Calculated properties

Task: estimate the PET-MAD-S 1.6 (machine-learned potential) result for CaSnF6 (Fm-3m).
Answer: cell volume per atom 18.7 Å3/atom

Task: estimate the HISS result for KInC$_2$O$_6$ (No. 148) ((0001) biaxial strain, ε = +0.8%).
Answer: cell volume per atom 13.2 Å3/atom

Q: What does PET-OMat-S (machine-learned potential) give for Y2S2Te (Immm)?
A: The cell volume per atom is 30.4 Å3/atom.

Experimentally, PbTe (Fm-3m) has a volume of 29.18 Å³/atom (diffraction).
Q: What does r2SCAN-L give for PbTe (P63/mmc)?
A: The cell volume per atom is 35.6 Å3/atom.

Q: What does r2SCAN-L give for TaTiN (No. 129)?
A: The cell volume per atom is 12.7 Å3/atom.

Task: estimate the GGA-PBEsol result for SiGe (P63mc).
Answer: cell volume per atom 21.2 Å3/atom

Q: What does GGA-PBEsol give for Y$_2$AgSn (No. 123)?
A: The cell volume per atom is 24.4 Å3/atom.

Task: estimate the GGA-PBEsol result for SrLa$_2$TiO$_6$ (No. 148).
Answer: cell volume per atom 14.4 Å3/atom

Task: estimate the r²SCAN result for FeRhCoSi (F-43m) (-1% uniaxial strain along [001]).
Answer: cell volume per atom 12.1 Å3/atom

Task: estimate the PET-OMAD-S (machine-learned potential) result for RhAsTe (Pmn21).
Answer: cell volume per atom 20.3 Å3/atom

Q: What does HSE give for AlInGaBAs4 (Pm) (at 3 GPa)?
A: The cell volume per atom is 20.8 Å3/atom.

Q: What does r²SCAN give for Li2CdSnTe4 (I-42m)?
A: The cell volume per atom is 33.0 Å3/atom.

Q: What does MS0 give for AlLaNi$_2$As$_2$ (No. 164)?
A: The cell volume per atom is 16.5 Å3/atom.

In experiments on AgInS2 (R-3m), the volume is 19.76 Å³/atom (diffraction).
Q: What does r2SCAN+D3(BJ)-ATM give for AIS (No. 31)?
A: The cell volume per atom is 24.6 Å3/atom.

Task: estimate the AM05 result for Hf$_3$GeO$_8$ (No. 121).
Answer: cell volume per atom 10.6 Å3/atom

Task: estimate the r²SCAN result for Li$_3$MoO$_3$F$_3$ (No. 146) (pressure: 1.5 GPa).
Answer: cell volume per atom 10.0 Å3/atom

Task: estimate the HSE result for PdCuAsO (P4/nmm).
Answer: cell volume per atom 16.9 Å3/atom

In experiments on unstrained SnO2 (P42/mnm), the volume is 11.92 Å³/atom (diffraction).
Task: estimate the WC result for tetragonal rutile stannic oxide ((100) biaxial strain, ε = -0.75%).
Answer: cell volume per atom 12.1 Å3/atom

Task: estimate the HSE result for HfZrNbN$_2$ (No. 160).
Answer: cell volume per atom 13.4 Å3/atom

Q: What does PET-OMat-S (machine-learned potential) give for IrAg7 (Fm-3m)?
A: The cell volume per atom is 17.2 Å3/atom.

Q: What does GGA-PBEsol give for SrMgZn$_3$ (No. 119)?
A: The cell volume per atom is 21.2 Å3/atom.

As measured, HfPtSi (Pnma) at ambient pressure has a volume of 15.91 Å³/atom (diffraction).
Q: What does GGA-PBEsol give for HfPtSi (No. 216) (pressure: 2.5 GPa)?
A: The cell volume per atom is 18.1 Å3/atom.

Task: estimate the r2SCAN+D3(BJ)-ATM result for Cd$_4$ZnS$_4$Te (No. 119).
Answer: cell volume per atom 25.5 Å3/atom

Task: estimate the AM05 result for Sc$_4$Ga$_5$Si$_3$ (No. 8).
Answer: cell volume per atom 17.1 Å3/atom

Q: What does SevenNet-l3i5 (machine-learned potential) give for TlInZnSiTe$_4$ (No. 23) (+0.5% [100] uniaxial strain)?
A: The cell volume per atom is 32.3 Å3/atom.

Q: What does MS0 give for CsRb$_2$NbSe$_3$Te (No. 8) (+1% [010] uniaxial strain)?
A: The cell volume per atom is 41.1 Å3/atom.

Task: estimate the r²SCAN result for PtPd$_4$Bi (No. 12).
Answer: cell volume per atom 16.4 Å3/atom

Q: What does GGA-PBEsol give for Al$_3$B$_3$As$_4$Sb$_2$ (No. 156) ((0001) biaxial strain, ε = -1.5%)?
A: The cell volume per atom is 19.2 Å3/atom.

Q: What does HISS give for Cd$_4$Zn$_3$S$_5$Te$_2$ (No. 160) ((0001) biaxial strain, ε = +1%)?
A: The cell volume per atom is 25.4 Å3/atom.

In the lab, KAuSe (Cmcm) shows a volume of 29.27 Å³/atom (diffraction).
Q: What does HSE give for KAuSe (Cmcm)?
A: The cell volume per atom is 31.6 Å3/atom.

Task: estimate the r²SCAN result for Ca$_3$CoC$_4$ (No. 12).
Answer: cell volume per atom 15.3 Å3/atom

Q: What does r²SCAN give for SrRh$_2$SiAs (No. 107)?
A: The cell volume per atom is 18.5 Å3/atom.